Q: What does SCAN give for SbBN2 (P3m1) (remark: doubtful: it includes the strain energy of another functional's geometry)?
A: The E_f is 0.38 eV/atom.

Q: What does MACE-MPA-0 (machine-learned potential) give for FeSi-type RuSi (P213)?
A: The cell volume per atom is 13.2 Å³ per atom.

Task: estimate the HSE06@PBE result for NaAgIBr (R3m).
Answer: calculated E_g 3.05 eV

Q: What does PW91 give for Al8C3Ge3 (C2/m) (remark: doubtful: it includes the strain energy of another functional's geometry)?
A: The E_f is 0.13 eV/atom.

Q: What does PBEsol give for LiSbS₂ (P3̄m1)?
A: The lowest optical phonon frequency at Γ (imaginary shown as negative) is 73.02 cm-1.

Task: estimate the r2SCAN result for WMo₂ (I4/mmm).
Answer: electronic DOS in a window of about ±0.2 eV centered on the Fermi energy 0.525 states/eV per atom

Task: estimate the PBE result for GaAl6NAs6 (Imm2).
Answer: cell volume per atom 21.1 Å³ per atom

Task: estimate the PBE+D3(BJ) result for hexagonal Na3Sb (P63/mmc).
Answer: lowest optical phonon frequency at Γ (imaginary shown as negative) 44.97 cm-1

Q: What does PBE give for K₂TaNbO₆ (P4mm) (-2% biaxial strain in the (001) plane)?
A: The lattice parameter a is 3.931 Å, the lattice parameter c is 8.579 Å, the mass density is 5.612 g/cm^3, the avg. NN distance r_NN is 2.087 Å, the shortest bond length from Nb to its first coordination sphere is 1.838 Å and the distance from niobium to the furthest atom in its first coordination sphere is 2.451 Å.

Q: What does LDA give for TiCrC2 (R-3m) (remark: doubtful)?
A: The cell volume per atom is 8.7 Å³ per atom.

Q: What does PBE give for Co2Ni2As3P (Pmm2) (at 20 GPa)?
A: The calculated E_g is 0.00 eV.

Task: estimate the PBEsol result for Au₃Se₂ (P4mm).
Answer: cell volume per atom 20.6 Å³ per atom

Task: estimate the PET-OMAD-S+D3(BJ) (machine-learned potential) result for W₃MoS₈ (Imm2) (+2.25% biaxial strain in the (010) plane, other dimensions held).
Answer: strain energy 16.16 meV per atom and average in-plane normal stress (+ tensile, − compressive) 6.668 GPa

Task: estimate the LAK result for technetium mononitride (Pm3̄m) (at 3 GPa).
Answer: electronic DOS in a window of about ±0.2 eV centered on the Fermi energy 0.644 states/eV per atom

Task: estimate the PBEsol result for NaCO₂ (P2₁/c) (+0.5% uniaxial strain along [010]).
Answer: lowest optical phonon frequency at Γ (imaginary shown as negative) 56.33 cm-1, ⟨ε_∞⟩ 2.358 and mean long-wavelength refractive index 1.536
As measured, unstrained NaCO2 (P21/c) has a refractive index of 1.592 (at 589 nm, greatest principal value).

Task: estimate the RPBE result for InLiH₂F₂ (R3m) (at 8 GPa).
Answer: m_h* (harmonic average over directions) 0.784 m0